DFT results

AsCl<sub>2</sub>Br [P1] (at p = 6 GPa) was studied in HSE06+D3, where its unit cell dimension a equals 3.711 angstrom, its b equals 5.157 angstrom, its c lattice constant equals 5.860 angstrom, its theoretical density equals 3.942 g/cm3, its avg. NN distance r<sub>NN</sub> equals 2.235 angstrom and its minimum first-shell distance around As equals 2.197 angstrom.
Ga4AlBN6 [R3] (+2% uniaxial strain along [0001]) was studied in r²SCAN, where its unit cell dimension a equals 5.295 angstrom, its c lattice constant equals 15.26 angstrom, its theoretical density equals 5.387 g/cm3, its avg. NN distance r<sub>NN</sub> equals 1.788 angstrom, its minimum first-shell distance around B equals 1.642 angstrom and its longest B–X distance (X = first-shell neighbor) equals 1.708 angstrom.
the magnesium cadmium telluride MgCd<sub>5</sub>Te<sub>6</sub> [C222] was studied in r²SCAN, where its unit cell dimension a equals 6.543 angstrom, its b equals 19.62 angstrom, its c lattice constant equals 6.543 angstrom, its theoretical density equals 5.346 g/cm3 and its avg. NN distance r<sub>NN</sub> equals 2.822 angstrom.
When SbBr3 (phase not stated) is measured, the density is 4.35 g/cm³ (298 K). Within rVV10, SbBr<sub>3</sub> [P-1] is found to have a unit cell dimension a of 6.758 angstrom, a b of 7.055 angstrom, a c lattice constant of 7.059 angstrom, a theoretical density of 4.386 g/cm3, an avg. NN distance r<sub>NN</sub> of 2.788 angstrom and a minimum first-shell distance around Br of 2.782 angstrom.
AlB<sub>3</sub>As<sub>4</sub> [R3m] (at p = 20 GPa) was studied in r²SCAN, where its unit cell dimension a equals 3.343 angstrom, its c lattice constant equals 34.16 angstrom, its theoretical density equals 5.409 g/cm3, its avg. NN distance r<sub>NN</sub> equals 2.032 angstrom, its minimum first-shell distance around As equals 1.989 angstrom and its longest As–X distance (X = first-shell neighbor) equals 2.246 angstrom.
Within r²SCAN, ordered Sn<sub>0.2</sub>Ge<sub>0.4</sub>Si<sub>0.4</sub> [Imm2] is found to have a unit cell dimension a of 4.062 angstrom, a b of 4.066 angstrom, a c lattice constant of 28.92 angstrom, a theoretical density of 4.452 g/cm3 and an avg. NN distance r<sub>NN</sub> of 2.463 angstrom.
ordered In<sub>0.2</sub>Al<sub>0.8</sub>P [Imm2] was studied in r²SCAN, where its unit cell dimension a equals 3.928 angstrom, its b equals 19.66 angstrom, its c lattice constant equals 5.559 angstrom, its theoretical density equals 2.920 g/cm3, its avg. NN distance r<sub>NN</sub> equals 2.383 angstrom and its minimum first-shell distance around Al equals 2.362 angstrom.
Within r²SCAN, the Ba-Ag-Zn-Ga compound BaAgZn<sub>2</sub>Ga [Imm2] is found to have a unit cell dimension a of 4.680 angstrom, a b of 4.749 angstrom, a c lattice constant of 10.17 angstrom, a theoretical density of 6.549 g/cm3 and an avg. NN distance r<sub>NN</sub> of 2.785 angstrom.
the Nb-Cu compound NbCu<sub>2</sub> [I4/mmm] was studied in r²SCAN, where its unit cell dimension a equals 2.718 angstrom, its c lattice constant equals 11.12 angstrom, its theoretical density equals 8.897 g/cm3 and its avg. NN distance r<sub>NN</sub> equals 2.567 angstrom.
the cobalt aluminum silicide Co<sub>2</sub>AlSi [Immm] was studied in r²SCAN, where its unit cell dimension a equals 3.938 angstrom, its b equals 3.939 angstrom, its c lattice constant equals 5.567 angstrom, its theoretical density equals 6.650 g/cm3, its avg. NN distance r<sub>NN</sub> equals 2.411 angstrom and its mean nearest-neighbour (NN) distance of cobalt for a coordination number of 8 equals 2.412 angstrom.
Within r2SCAN+rVV10, GeSc<sub>4</sub>STe<sub>6</sub> [P-3m1] is found to have a unit cell dimension a of 4.054 angstrom, a c lattice constant of 23.46 angstrom, a theoretical density of 5.223 g/cm3 and an avg. NN distance r<sub>NN</sub> of 2.847 angstrom.
the Zr-Zn compound ZrZn<sub>5</sub> [P2/m] was studied in r²SCAN, where its unit cell dimension a equals 4.034 angstrom, its b equals 4.125 angstrom, its c lattice constant equals 5.983 angstrom, its theoretical density equals 7.402 g/cm3, its avg. NN distance r<sub>NN</sub> equals 2.664 angstrom and its mean nearest-neighbour (NN) distance of zirconium for a coordination number of 12 equals 2.851 angstrom.
Experiment gives HfMnGe (P-62m) a = 6.699, c = 3.803 Å. the hafnium manganese germanide HfMnGe [P-62m] was studied in r²SCAN (remark: doubtful: two programs disagree under PBEsol), where its unit cell dimension a equals 6.754 angstrom.
ZrSn<sub>2</sub>Se<sub>4</sub>Te<sub>2</sub> [P3m1] (under biaxial strain of +1.5% in the (0001) plane) was studied in r2SCAN+D3(BJ), where its unit cell dimension a equals 3.945 angstrom, its c lattice constant equals 18.95 angstrom, its theoretical density equals 5.851 g/cm3, its avg. NN distance r<sub>NN</sub> equals 2.773 angstrom, its minimum first-shell distance around Se equals 2.696 angstrom and its longest Se–X distance (X = first-shell neighbor) equals 2.753 angstrom.
Ga2Al4N5P [P3m1] was studied in r²SCAN, where its unit cell dimension a equals 3.233 angstrom, its c lattice constant equals 15.97 angstrom, its theoretical density equals 4.003 g/cm3, its avg. NN distance r<sub>NN</sub> equals 1.935 angstrom, its minimum first-shell distance around N equals 1.887 angstrom and its longest N–X distance (X = first-shell neighbor) equals 1.970 angstrom.
Within HSE, LiHSe [Cc] (-1.6% uniaxial strain along [001]) is found to have a unit cell dimension a of 5.894 angstrom, a b of 5.895 angstrom, a c lattice constant of 6.293 angstrom, a theoretical density of 2.645 g/cm3, an avg. NN distance r<sub>NN</sub> of 1.844 angstrom and a minimum first-shell distance around H of 1.467 angstrom.
Within r2SCAN+D3(BJ), the hafnium telluride HfTe<sub>2</sub> [P6<sub>3</sub>mc] (at p = 3 GPa) is found to have a unit cell dimension a of 3.889 angstrom, a c lattice constant of 13.12 angstrom, a theoretical density of 8.383 g/cm3, an avg. NN distance r<sub>NN</sub> of 2.851 angstrom, a minimum first-shell distance around Hf of 2.848 angstrom and a longest Hf–X distance (X = first-shell neighbor) of 2.857 angstrom.
LuPd2Si2 [I4/mmm] was studied in r²SCAN, where its unit cell dimension a equals 4.071 angstrom, its c lattice constant equals 9.958 angstrom, its theoretical density equals 8.936 g/cm3 and its avg. NN distance r<sub>NN</sub> equals 2.509 angstrom.
Within HSE, Zn2SSe [I-42d] (+1% biaxial strain in the (110) plane) is found to have a unit cell dimension a of 5.572 angstrom, a c lattice constant of 11.22 angstrom, a theoretical density of 4.609 g/cm3, an avg. NN distance r<sub>NN</sub> of 2.390 angstrom, a minimum first-shell distance around Zn of 2.365 angstrom and a longest Zn–X distance (X = first-shell neighbor) of 2.477 angstrom.
Within r²SCAN, Ga<sub>3</sub>AlB<sub>3</sub>N<sub>7</sub> [R3m] is found to have a unit cell dimension a of 2.928 angstrom, a c lattice constant of 50.48 angstrom, a theoretical density of 4.874 g/cm3, an avg. NN distance r<sub>NN</sub> of 1.686 angstrom, a minimum first-shell distance around Al of 1.833 angstrom and a longest Al–X distance (X = first-shell neighbor) of 1.836 angstrom.
the hafnium niobium vanadium sulfide Hf<sub>2</sub>NbV<sub>5</sub>S<sub>12</sub> [P1] (under biaxial strain of +1.2% in the (001) plane) was studied in HSE, where its unit cell dimension a equals 7.678 angstrom, its b equals 7.687 angstrom, its c lattice constant equals 7.652 angstrom, its theoretical density equals 4.485 g/cm3, its avg. NN distance r<sub>NN</sub> equals 2.345 angstrom and its minimum first-shell distance around Nb equals 2.373 angstrom.
Within r²SCAN, Al<sub>3</sub>N<sub>2</sub>P [Imm2] (under biaxial strain of -1.6% in the (001) plane) is found to have a unit cell dimension a of 3.270 angstrom, a b of 9.918 angstrom, a c lattice constant of 4.763 angstrom, a theoretical density of 3.009 g/cm3, an avg. NN distance r<sub>NN</sub> of 1.966 angstrom and a minimum first-shell distance around Al of 1.905 angstrom.
Measurements on Sr2SiO4 (phase not stated) find a density of 4.5 g/cm³. Sr<sub>2</sub>SiO<sub>4</sub> [Fddd] was studied in r²SCAN, where its unit cell dimension a equals 6.404 angstrom, its b equals 10.19 angstrom, its c lattice constant equals 12.96 angstrom, its theoretical density equals 4.200 g/cm3 and its avg. NN distance r<sub>NN</sub> equals 1.882 angstrom.
Within r²SCAN, Ge5Si [Imm2] is found to have a unit cell dimension a of 3.981 angstrom, a b of 11.94 angstrom, a c lattice constant of 5.630 angstrom, a theoretical density of 4.854 g/cm3 and an avg. NN distance r<sub>NN</sub> of 2.420 angstrom.